DFT results

We ran MACE-MPA-0 (machine-learned potential) on Ta$_2$Ru$_2$NiCo$_3$ [C2/m] and found that its volume is 13.2 Å³/atom.

When GaAlO$_3$ [Pmn2$_1$] is calculated with PBE, the volume is 13.9 Å³/atom.

When TiSiN [I4$_1$md] is calculated with MACE-MPA-0 (machine-learned potential), the volume is 11.4 Å³/atom.

We ran SCAN on TiVN2 [Pmm2] and found that its volume is 9.1 Å³/atom.

We ran PBE on BiAlPAs [P3m1] and found that its volume is 28.4 Å³/atom.

We ran PET-OMat-S (machine-learned potential) on Mn$_3$FePd$_3$Ni [Imm2] (remark: not the ground state) and found that its volume is 14.1 Å³/atom.

We ran optB88-vdW on Mg$_2$CuGeO$_4$ [Cm] (-1.5% uniaxial strain along [001]) and found that its volume is 10.6 Å³/atom.

We ran PBE+D3(BJ) on MoTeSe [R3m] (+1% biaxial strain in the (0001) plane) and found that its volume is 21.9 Å³/atom.

When CdZn9 [Amm2] (at 2.5 GPa) is calculated with r2SCAN, the volume is 14.6 Å³/atom.

We ran PBEsol on TiWTe$_8$ [P422] (-2.4% biaxial strain in the (001) plane) and found that its volume is 26.8 Å³/atom.

When PrN$_2$ [Fm-3m] (at 6 GPa) is calculated with PET-OMat-S (machine-learned potential), the volume is 15.9 Å³/atom.

When Cu [Fm-3m] (at 12 GPa) is calculated with optB88-vdW, the volume is 11.0 Å³/atom. In the lab, Cu (Fm-3m) at ambient pressure shows a volume of 11.81 Å³/atom (diffraction).

We ran MACE-MPA-0 (machine-learned potential) on LiNb$_2$O$_5$ [Cmmm] (+0.75% uniaxial strain along [010]) and found that its volume is 12.9 Å³/atom.

We ran PBEsol on AuCuIn$_8$ [C222] (-1.5% biaxial strain in the (001) plane) and found that its volume is 22.9 Å³/atom.

We ran PBEsol on Nb$_2$S$_5$ [Pmm2] and found that its volume is 22.1 Å³/atom.

When MnP-type IrSi [Pnma] (at 7.5 GPa) is calculated with MACE-MPA-0 (machine-learned potential), the volume is 13.8 Å³/atom. When IrSi (Pnma) at ambient pressure is measured, the volume is 13.99 Å³/atom (diffraction).

When Co2GaAl [P4/mmm] (+1% biaxial strain in the (110) plane) is calculated with RPBE, the volume is 12.2 Å³/atom.

When InSc$_4$N$_5$ [I4/m] is calculated with PET-MAD-S 1.6 (machine-learned potential), the volume is 11.6 Å³/atom.

When Be$_3$Zn$_3$SSe$_5$ [P3m1] is calculated with PET-OMAD-S (machine-learned potential), the volume is 19.1 Å³/atom.

We ran optB86b-vdW on Sn3SiC4 [P-43m] (+2.4% biaxial strain in the (001) plane) and found that its volume is 15.0 Å³/atom.

We ran PBEsol on OsSnS [Pmn2$_1$] and found that its volume is 17.9 Å³/atom.

We ran PBE on β-SbO$_2$ and found that its volume is 13.8 Å³/atom. Experiment gives SbO2 (C2/c) a volume of 12.66 Å³/atom (diffraction).

When FeSi-type RuSi (+2.4% biaxial strain in the (001) plane) is calculated with LDA, the volume is 13.1 Å³/atom.

When CsLiCu2Cl6 [I-4m2] (at 1.5 GPa) is calculated with r2SCAN, the volume is 22.5 Å³/atom.